DFT results

Within HSE06@PBE, GeSi5N8 (Pm) is found to have a theoretical widest gap near the Fermi level of 5.599 eV and a theoretical gap between filled and empty levels of 5.599 eV.
Within PBE+D4, ordered InTe$_{0.5}$Se$_{0.5}$ (R3m, No. 160) (remark: without LO-TO splitting) is found to have a highest zone-center phonon frequency of 208 cm-1.
Pb$_6$S$_5$Se (P2/m, No. 10) was studied in MACE-MPA-0 (machine-learned potential), where its bulk modulus equals 49 GPa.
Within MACE-MPA-0 (machine-learned potential), Ti$_2$MoSi$_6$ (C222, No. 21) is found to have a volume of 13.8 Å³/atom.
Within DFT-PBEsol, Ti4HgPbC2 (P-6m2) is found to have a lowest optical phonon at the zone centre (negative if imaginary) of 49.48 cm⁻¹.
the (11$\bar{2}$0) FeCoNi surface (P3m1, No. 156) (6.3 Å thick layer) was studied in DFT-PBE, where its mean distance to the nearest neighbour equals 2.400 Å, its distance between the film's outermost nuclei equals 5.000 Å and its shortest distance between two atoms equals 2.336 Å.
the (110) Li$_4$BaN$_2$ surface (I4$_1$/amd, No. 141) (5.4 Å thick layer) was studied in DFT-PBEsol, where its mean distance to the nearest neighbour equals 1.996 Å, its distance between the film's outermost nuclei equals 5.415 Å and its shortest distance between two atoms equals 1.814 Å.
Within PET-MAD-S 1.6 (machine-learned potential), RuIr (P$\bar{3}$m1, No. 164) is found to have a volume of 14.0 Å³/atom.
Within PET-MAD-S 1.6 (machine-learned potential), the (110) surface of PbSn4Te5 (I4/mmm) (12.9 Å film) is found to have a surface energy of 0.16 J/m2.
TiCoNi$_2$Si$_2$ (Pmc2$_1$, No. 26) was studied in PET-OMat-S (machine-learned potential), where its shear modulus (Hill average) equals 49.83 GPa and its Young's modulus (Hill average) equals 136.2 GPa.
A (11$\bar{2}$0)-oriented film of Ti (titanium) (thickness ~7 Å, Ni replacing the outermost Ti atoms) was studied in optB86b-vdW, where its work function equals 4.66 eV.
Ge substituting for B (site 3 of 3) in AlBP2 (P3m1) (1 in 9) was studied in DFT-HSE06, where its theoretical widest gap near the Fermi level equals 0.371 eV and its theoretical gap between filled and empty levels equals 0.000 eV.
ordered Cd$_{0.5}$Zn$_{0.5}$Te$_{0.25}$Se$_{0.75}$ (R3m, No. 160) was studied in DFT (LDA), where its highest zone-centre vibration of the computed cell equals 227.1 cm⁻¹.
Sr$_3$Sc$_2$S$_6$ (I4/mmm, No. 139) was studied in DFT-PBEsol, where its formation energy equals -1.99 eV/atom.
Pb at a substitutional site in alpha-gallium (25% Pb doping, +2.4% biaxial strain in the (100) plane) was studied in DFT-PBE, where its lattice constant a equals 5.318 Å, its lattice constant b equals 7.944 Å, its lattice constant c equals 4.685 Å, its mean distance from the doped site to its 7 nearest neighbours equals 2.995 Å and its change in volume per atom equals 18.03 %.
the (001) MoSi2-type Au$_2$Al surface (8.7 Å thick layer) was studied in PW91, where its density of states within about 0.2 eV of the Fermi level equals 0.305 states/eV per atom.
Bi substituting for S (site 2 of 4) in WMoSe2S2 (P3m1) (1 in 12) was studied in optB86b-vdW (remark: doubtful), where its net spin moment of the cell equals 0.246 μB and its largest spin moment on one atom equals 0.051 μB.
ordered Ga$_{0.6}$Al$_{0.4}$As$_{0.8}$Sb$_{0.2}$ (R3m, No. 160) was studied in rev-vdW-DF2, where its formation energy equals -0.33 eV/atom.
The (001) surface of YTaO$_4$ (yttrium tantalate) (P2$_1$/c, No. 14) (3.8 Å thick layer) was studied in DFT-PBE, where its theoretical band gap equals 3.95 eV. Experimentally, bulk YTaO4 (phase not stated) has an optical gap of 5.0 eV (luminescence excitation spectrum).
the (111) fluorite cadmium(II) fluoride surface (6.2 Å thick layer) was studied in WC (remark: doubtful: it includes the strain energy of another functional's geometry), where its surface energy equals 0.56 J/m2.
Within DFT-PBEsol, the (110) B3 titanium monocarbide surface (6.7 Å thick layer) is found to have a surface energy of 2.07 J/m2. Experimentally, TiC (Fm-3m) has a mean surface energy of 1.19 J/m² (face).
Within DFT-PBE, the (11$\bar{2}$0) surface of RbAsF$_6$ (rubidium hexafluoroarsenate) (R$\bar{3}$, No. 148) (7.8 Å thick layer) is found to have an electron affinity of 4.29 eV.
A Li atom occupying an Ag lattice site in CuPt-type PtAg (6.25% Li doping) was studied in DFT-r2SCAN, where its lattice constant a equals 2.791 Å, its lattice constant c equals 14.16 Å, its mean distance from the doped site to its 12 nearest neighbours equals 2.791 Å and its change in volume per atom equals -0.810 %.
Within WC, ordered Al$_{0.5}$Ga$_{0.5}$PO$_4$ (C2, No. 5) (remark: doubtful: it includes the strain energy of another functional's geometry) is found to have a formation energy of -2.43 eV/atom.
Within DFT-PBE, the (110) surface of CoPdNi (I4mm) (9.2 Å film) is found to have a work function of 4.56 eV.
Within HSE06@PBE, PbSnO$_2$ (P4/nmm, No. 129) is found to have a theoretical band gap of 1.06 eV.
Within DFT-PBEsol, a Bi atom occupying a Se lattice site (site 2 of 3) in ordered CdS$_{0.25}$Se$_{0.75}$ (P3m1, No. 156) (1/12 substitution) (remark: doubtful: the moment doesn't fit the electron count, so bands are partly filled on this k-mesh) is found to have a net spin moment of the cell of 0.668 μB and a largest spin moment on one atom of 0.189 μB.
Within r2SCAN+rVV10, a two-dimensional (2D) nanosheet of ordered Sn$_{0.5}$Ge$_{0.5}$Se (Pmc2$_1$, No. 26) (layer count 1) (remark: doubtful) is found to have an electron affinity of 3.65 eV.
Within PET-OMAD-S (machine-learned potential), LiI (lithium iodide) (Fm$\bar{3}$m, No. 225) is found to have a volume of 25.7 Å³/atom. When LiI (Fm-3m) is measured, the volume is 27.00 Å³/atom (diffraction).
Within DFT-PBE, a (10$\bar{1}$0)-oriented film of BP (boron phosphide) (with a thickness of about 8 Å) is found to have an electron affinity of 4.47 eV.
the (11$\bar{2}$0) ferroelectric LN surface (7.7 Å thick layer) was studied in DFT-PBEsol, where its electron affinity equals 4.31 eV. Measurements on LiNbO3 (R3c) find an electron affinity of 1.5 eV.
Within DFT-r2SCAN, Fe substituting for Al in ScAl (R-3m) (under +4.5% of biaxial strain in the (111) plane, 1 in 16) is found to have a density of states within about 0.4 eV of the Fermi level of 0.525 states/eV per atom, a spin polarisation near the Fermi level of 1.66 %, a net spin moment of the cell of 1.431 μB and a largest spin moment on one atom of 2.688 μB.